Computed values

* monoclinic NbP2O7 (No. 4): r2SCAN V/N 14 Å3/atom; vs measured: NbP2O7 (Pa-3): volume 13.20 Å³/atom (diffraction)
* hexagonal Cu2ZrIn (No. 194): r2SCAN DOS at the Fermi level 0.35 per eV per atom
* monoclinic C8H8CuN6O4 (No. 14): r²SCAN+rVV10 EFG tensor eigenvalue Vzz for Cu 4.52 ×10²¹ V/m², ηQ(Cu) 0.49, modulus of the copper nuclear quadrupole coupling e²Qq/h 24.0 MHz, highest nuclear quadrupole resonance frequency of copper 12.5 MHz
* orthorhombic Sc3ZrFe (No. 62): r2SCAN N_3d(EF) of Sc in states/(eV·Sc atom) 0.64, N_4d(EF) of Zr in states/(eV·Zr atom) 0.97, N_3d(EF) of Fe in states/(eV·Fe atom) 0.37
* orthorhombic Ba3Pd2Sn3 (No. 63): r2SCAN unscreened Drude plasma energy 2.44 eV, smallest principal Drude plasma energy ħω_p 1.15 eV, lowest-energy plasmon 10.76 eV, αs (opaque sample) 52 %, VLT (10 nm film) 35 %, hyperbolic window width 0.00 eV
* trigonal LiTlHfCl6 (No. 163): r²SCAN+rVV10 distance between the nearest hafnium and chlorine atoms 2.46 Å, distance between the nearest lithium and chlorine atoms 2.54 Å, distance between the nearest thallium and chlorine atoms 3.14 Å
* tetragonal Mn3Co4Ga (No. 139): r2SCAN C11 378 GPa, C12 74.1 GPa, C13 148 GPa, C33 285 GPa, C44 158 GPa, C66 76.2 GPa
* K3CdH5 (I4/mcm): r2SCAN mn* parallel to the (001) plane 0.86 m₀, effective electron mass in the c direction 0.53 m₀